Computed values

Formula  Space group  Functional  Mean atomic volume [Å3/atom]  lab value
In$_{2}$PtMg$_{3}$La$_{3}$  P$\bar{6}$2m  DFT (r2SCAN)  27  -
Ga$_{6}$Zn$_{6}$Ca  Immm  DFT (r2SCAN)  17  -
AgCuHf$_{2}$  P4mm  DFT (r2SCAN)  18  -
AlIr$_{2}$LaB  Cmcm  DFT (r2SCAN)  17  -
ZnAuSr$_{2}$N  P2$_{1}$/m  DFT (r2SCAN)  23  -
Al$_{8}$Mn$_{4}$Nd  I4/mmm  DFT (r2SCAN)  16  -
Ni4Zn3In  R-3m  DFT (r2SCAN)  12  -
Th$_{3}$LaAs$_{4}$  Cmmm  r2SCAN+rVV10  27  -
monoclinic K2S6Sb2Ti  C2/m  r2SCAN+rVV10  25  -
WCrZn$_{2}$O$_{6}$  P2$_{1}$/c  r2SCAN+U  10  -
OsTl$_{2}$Cl$_{4}$F$_{2}$  C2/m  r2SCAN+rVV10  23  -
PaIO$_{6}$  R$\bar{3}$  DFT (r2SCAN)  15  -
Al$_{7}$Zn$_{5}$La  Imm2  DFT (r2SCAN)  17  -
MnZnLi$_{2}$Cl$_{6}$  R3  r2SCAN+U  20  -
TiIn$_{2}$F$_{8}$  C2/m  r2SCAN+U+rVV10  15  -
C12H7Cl2NO6  Pc  r2SCAN+rVV10  11  -
HfFePt2  I4/mmm  DFT (r2SCAN)  16  -
AgIrLa$_{2}$  P2$_{1}$/m  DFT (r2SCAN)  27  -
Nb$_{6}$EuK$_{2}$F$_{18}$  R$\bar{3}$  DFT (r2SCAN)  15  -
NbLiO$_{3}$  P2$_{1}$/c  DFT (r2SCAN)  12  NbLiO3 (R3c): volume 10.61 Å³/atom (293 K, diffraction)
Cs2CeAsS3Cl2  Pnma  r2SCAN+rVV10  30  -
NbYSi  I4/mmm  DFT (r2SCAN)  21  -
Na$_{2}$ZnO$_{4}$H$_{4}$  P2$_{1}$/c  DFT (r2SCAN)  10  -
Th(NO$_{3}$)$_{2}$(OH)$_{2}$·2H$_{2}$O  C2/c  r2SCAN+rVV10  9  volume 9.71 Å³/atom (110 K, diffraction)
Hg$_{3}$Cs$_{2}$Cl$_{8}$  C2/m  r2SCAN+rVV10  34  -
CrMo$_{4}$Ti  C2/m  DFT (r2SCAN)  15  -
NiPt7Cu4  P-3m1  DFT (r2SCAN)  14  -
Tl$_{3}$CdSr$_{4}$  I4/mmm  DFT (r2SCAN)  33  -
IrRh$_{3}$K$_{4}$S$_{8}$  R$\bar{3}$m  DFT (r2SCAN)  20  -
Ga$_{4}$CoSc  Cmcm  DFT (r2SCAN)  16  -
Cd$_{3}$MgRbSb$_{3}$  Pmm2  r2SCAN+rVV10  31  -
Ba3Sn2Sb2  C2/m  r2SCAN+rVV10  38  -